DFT results

crystal  symmetry  system  functional  remark  result  measured
Nb4MnC2S4  P2/m  -  WC  -  net magnetic moment μ 0.17 Bohr magnetons per atom  -
Sb2SeTe2  -  free-standing 2D crystal, +0.5% biaxial strain in its plane  PBE  without LO-TO splitting  maximum zone-center phonon frequency (no LO-TO splitting) 176 1/cm  -
BaSc2ZrO6  P21/c  -  HSE06  -  calculated E_g (direct) 4.701 eV  -
WSeTe  -  sheet  PBEsol  -  lattice parameter along the a axis 3.376 Å; unit cell dimension b 5.824 Å; mean nearest-neighbour (NN) spacing 2.584 Å; vertical distance between the top and bottom atoms 3.764 Å; shortest W–X distance (X in the first shell) 2.523 Å; first-shell W bond distance (max.) 2.709 Å  -
trigonal ordered WS0.5Se1.5  No. 156  -  PBE+D3(BJ)  -  V/N 19.2 A^3/atom  -
CoAgAl2  P4/mmm  -  MACE-MPA-0 (machine-learned potential)  not the ground state  shear modulus (VRH average) 51.76 GPa; aggregate Young's modulus Y (VRH) 137.9 GPa; C11 227.6 GPa; C12 60.23 GPa; C13 125.1 GPa; C33 154.7 GPa  -
monoclinic barium tin sulfide (BaSnS2)  No. 14  +3% biaxial strain in the (010) plane  LDA  -  lattice parameter along the a axis 6.174 Å; unit cell dimension b 11.65 Å; c lattice constant 6.329 Å; theoretical density 4.713 g cm⁻³; mean nearest-neighbour (NN) spacing 2.666 Å; shortest S–X distance (X in the first shell) 2.523 Å  BaSnS2 (monoclinic, P21/c): a = 6.092, b = 12.162, c = 6.246 Å (P21/c setting, powder XRD, on the paper's own axes); unstrained BaSnS2 (monoclinic, P21/c): density 4.65 g/cm³ (calculated from X-ray cell)
rhombohedral BiAuH2F2  No. 160  -  PBE+D3  -  V/N 15.0 A^3/atom  -
tetragonal ordered Ca0.5Sr0.5O2  No. 97  +3% uniaxial strain along [001], other dimensions held  vdW-DF2  -  energy relative to the unstrained structure 8.208 meV/atom; axial stress under uniaxial loading (tensile positive) 6.312 GPa  -
LiAlTe2  R3m  -  MACE-MPA-0 (machine-learned potential)  without LO-TO splitting  maximum zone-center phonon frequency (no LO-TO splitting) 400 1/cm  -
HfSnO4  Cmmm  -  rev-vdW-DF2  -  V/N 12.6 A^3/atom  -
HfZr2TiS8  Pmm2  -  PBEsol  -  calculated bandgap 0.00 eV  -